mBEEF predicts that a sheet of TaSe3 (space group P21/m) (2 layers) has a density of states N(E) averaged over approximately EF ± 0.2 eV of 0.134 states/eV per atom. BEEF-vdW gives a neutral Sr vacancy (V_Sr) (12-fold site) in Sr4Zn (space group Pm-3m) (simulation box of 35 atoms) a density of states N(E) averaged over approximately EF ± 0.4 eV of 1.366 states/eV per atom. PBEsol predicts that a (010) film of Y6C2NTe3 (film thickness ca. 11 Å, Miller–Bravais indices {11-20} in the hexagonal parent, S substitution at the outermost Te positions) has a mean NN distance of 2.473 angstrom, a thickness d from the bottommost to the topmost atom of 9.320 angstrom and a distance from a substituted site to the nearest host atom in the film of 2.808 angstrom. LDA predicts that a neutral Ga vacancy (V_Ga) (next to 4 Al, 6 Ga and 2 Y) in YGa4Al (space group Pmma) (48-atom cell, chemical potentials of the pure elements) (remark: doubtful: it includes the strain energy of another functional's geometry) has a ΔEf of 0.38 eV. rev-vdW-DF2 gives BaCu3InS4 (space group Ama2) a computed largest gap near EF of 0.725 eV and a computed energy gap between occupied and unoccupied states of 0.725 eV. In the lab, it shows a band gap of 2.02 eV (UV-vis diffuse reflectance). HISS predicts that Ta3Mo13 (space group Pm-3m) has a cell volume per atom of 15.7 Å3/atom. HSEsol predicts that a neutral Bi vacancy (V_Bi) in MgZr6Bi2 (space group P31m) (simulation box of 27 atoms) has a density of states N(E) averaged over approximately EF ± 0.4 eV of 0.686 states/eV per atom. PBEsol gives a (001)-oriented surface of Ba2MoO4 (space group I4/mmm) (6.7 Å thick film) (remark: doubtful: the cell, or its vacuum, may be too small for this result) a work function Φ of 1.14 eV. PBEsol gives Rh substituting for Cu (Rh_Cu) in SrCu2O2 (space group I4_1/amd) (sublattice concentration 1/12) (remark: doubtful: it relaxed to a cell whose proportions differ from the given one's by over 8%) a total spin moment ms of the cell of 1.333 μ_B and a largest local spin magnetic moment μ_spin of 0.583 μ_B. r2SCAN gives Al substituting for Si (Al_Si) (4-fold site) in a sheet of Si2Te3 (sublattice concentration 1/16) a work function Φ of 4.71 eV. LDA gives a neutral C interstitial in ZnIr2Sn2 (space group P-3m1) (30-atom cell, from the pure elements) (remark: doubtful: it includes the strain energy of another functional's geometry) a ΔEf of 2.29 eV. r2SCAN+D3(BJ) gives a sheet of Pt4S3Se3Te2 (space group Cm) (2-layer slab) (remark: doubtful) a VBM depth below vacuum of 5.45 eV.